Simulation summary

monoclinic ZrO2, treated as non-magnetic / r²SCAN / calculated bandgap energy: 4.2 eV [measured: ZrO2 (P21/c): band gap = 5.5 eV]
Pd5Al2 (space group Ibam) / r²SCAN / total magnetic moment per atom: 0.0 Bohr magnetons per atom
Ti6Al7 (space group R-3m) / r²SCAN (remark: the magnetic order is undecided) / total magnetic moment per atom: 0.0 Bohr magnetons per atom
La2MgTe4 (space group I-42d) / r²SCAN+rVV10 / total magnetic moment per atom: 0.0 Bohr magnetons per atom
HfIr2 (space group Cmmm) / r²SCAN / calculated bandgap energy: 0.0 eV
NdBO3 (space group Pnma) / r²SCAN / heat of formation: -3.3 eV atom⁻¹
Y4HgS2 (space group Cmcm) / PBEsol / incompressibility: 81 GPa
KSO2Br (space group Pmmn), (102)-oriented surface / r²SCAN+rVV10 / surface energy per unit area: 0.2 J/m²
BaLa2BeO5 (space group P21/c) / HSE06 / calculated direct gap E_g^dir: 5.41 eV
ordered V3Ge0.5Si0.5 (space group Pm-3), (201)-oriented surface / r²SCAN / electron work function: 4.3 eV
Cu2HgGeTe2Se2 (space group C2), (100)-oriented surface / r²SCAN (remark: on (100), next to Cu and Se) / dissociative adsorption barrier of gas-phase H2 (r2SCAN): 1.586 eV / energy of dissociatively adsorbed H2 with adjacent fragments, using the r²SCAN functional: 1.51 eV / E_TS for H2 dissociation in r2SCAN: 1.59 eV
ordered Sn0.0625Si0.9375F4 (space group P-43m), (110)-oriented surface / r²SCAN+rVV10 / surface energy per unit area: 0.1 J/m²